{"compound": "LiNbSe3", "space_group": "R-3", "method": "DFT (PBEsol)", "theoretical energy gap [eV]": 0.3}
{"compound": "SrMg2Pt", "space_group": "R3m", "system": "(11-20) surface, 6.9 Å film", "method": "optB88-vdW", "remark": "doubtful: it includes the strain energy of another functional's geometry", "surface energy [J m⁻²]": 0.7}
{"compound": "Sn2CdTeS2", "space_group": "Cmcm", "method": "optB86b-vdW", "remark": "doubtful: it includes the strain energy of another functional's geometry", "mixing energy relative to Sn2CdS3 and Sn2CdTe3 in the I4/mmm structure [meV atom⁻¹]": 63.82}
{"compound": "BaAu2O2", "space_group": "I4_1/amd", "system": "neutral H interstitial (H_{i}), supercell size: 30 atoms, reference: pure elements", "method": "DFT (PBEsol)", "remark": "doubtful", "E_f [eV]": 0.5}
{"compound": "CaLa2O4", "space_group": "Fd-3m", "system": "substitutional N impurity at the O site (N_{O}), sublattice concentration 1/32", "method": "DFT (r2SCAN)", "lattice parameter a [Å]": 10.15, "average of the 4 shortest interatomic distances from the doping site [Å]": 2.484, "volumetric strain based on volume per atom [%]": 0.279}
{"compound": "NaMoF6", "space_group": "Fm-3m", "method": "SOGGA", "N(E) within ~0.2 eV of E_F [states/eV per atom]": 0.972, "near-E_F spin polarization [%]": 100, "maximum site-projected spin moment [μB]": 0.828}
{"compound": "MgTaIrZn", "space_group": "F-43m", "system": "(110) surface, 13.3 Å film", "method": "r2SCAN+SOC", "surface energy [J m⁻²]": 1.9}
{"compound": "CoGe", "space_group": "Pnma", "system": "(100) surface, 5.4 Å film", "experiment": "bulk CoGe (P213): band gap = 0 eV (metallic, no gap)", "method": "DFT (r2SCAN)", "theoretical energy gap [eV]": 0.0}
{"compound": "Ta2Rh2GaAl", "space_group": "Amm2", "method": "hybrid DFT (HSE06)", "N(E) within ~0.4 eV of E_F [states/eV per atom]": 0.368}
{"compound": "Zr5RuCo4", "space_group": "P4/mmm", "method": "MACE-MPA-0 (machine-learned potential)", "elastic stiffness c44 [GPa]": 31.74, "Poisson's ratio (Hill)": 0.366, "polycrystalline longitudinal sound velocity [km s⁻¹]": 4.882, "aggregate shear-wave velocity V_S [km s⁻¹]": 2.248, "Debye temperature (elastic) [K]": 295.8}
{"compound": "CoAsTe", "space_group": "P213", "system": "(001) surface, 8.9 Å film", "method": "GW (G0W0@r2SCAN)", "remark": "doubtful", "theoretical energy gap [eV]": 0.8}
{"compound": "KAg2PSe4", "space_group": "I-42m", "method": "MS0", "remark": "doubtful: it includes the strain energy of another functional's geometry", "ΔE_f [eV/atom]": -0.4}
{"compound": "Ti3SnH", "space_group": "Pm-3m", "system": "neutral Sn-on-Ti antisite (Sn_{Ti}), supercell size: 35 atoms, reference: pure elements", "method": "optB88-vdW", "remark": "doubtful: it includes the strain energy of another functional's geometry", "E_f [eV]": 1.2}
{"compound": "YScN2", "space_group": "Pmmm", "method": "hybrid DFT (HSE06)", "remark": "doubtful", "effective mass of electrons [m_0]": 0.24}
{"compound": "TiNiAl2", "space_group": "P3m1", "method": "HISS", "theoretical energy gap [eV]": 0.0}
{"compound": "Mn2TiS4", "space_group": "C2/m", "method": "hybrid DFT (HSE06)", "theoretical energy gap [eV]": 0.0}
{"compound": "As3Se4", "space_group": "R-3m", "system": "2D form, 2 ML", "method": "vdW-DF3-opt1", "remark": "doubtful", "cleavage energy [J m⁻²]": 0.4}
{"compound": "Al5InP2As3Sb", "space_group": "Pmm2", "method": "DFT (r2SCAN)", "ΔE_f [eV/atom]": -0.5}
{"compound": "PbCd3Se3Te", "space_group": "Pmm2", "system": "substitutional Sb impurity at the Te site (Sb_{Te}), sublattice concentration 1/4", "method": "DFT (PBEsol)", "ΔE_sub [eV]": 1.6}
{"compound": "NpCo2Si2", "space_group": "I4/mmm", "system": "substitutional Al impurity at the Co site (Al_{Co}), x_Al = 25%", "method": "MVS", "remark": "not the ground state", "N(E) within ~0.4 eV of E_F [states/eV per atom]": 0.817, "near-E_F spin polarization [%]": 3.79, "total spin moment per cell [μB]": 8.735, "maximum site-projected spin moment [μB]": 3.339}
{"compound": "Ir3Rh", "space_group": "P6_3/mmc", "system": "(0001) surface, 4.4 Å thin film", "method": "DFT (r2SCAN)", "mean distance to the closest neighbouring atom [Å]": 2.636, "geometric slab thickness excluding atomic radii [Å]": 2.232, "closest atom–atom distance [Å]": 2.624}
{"compound": "Mg3HfIn4", "space_group": "C2/m", "system": "Pb substituting for Mg (next to 4 Hf and 8 In), 1 in 12", "method": "hybrid DFT (HSE06)", "N(E) within ~0.4 eV of E_F [states/eV per atom]": 0.400}
{"compound": "Pt4Au", "space_group": "I4/m", "system": "(110) surface, 13.3 Å thin film", "method": "hybrid DFT (HSE06)", "E_vac − E_F [eV]": 5.3}
{"compound": "CdSe", "space_group": "Fm-3m", "system": "Hf substituting for Cd, 6.25% Hf", "method": "DFT (PBEsol)", "N(E) within ~0.4 eV of E_F [states/eV per atom]": 0.141}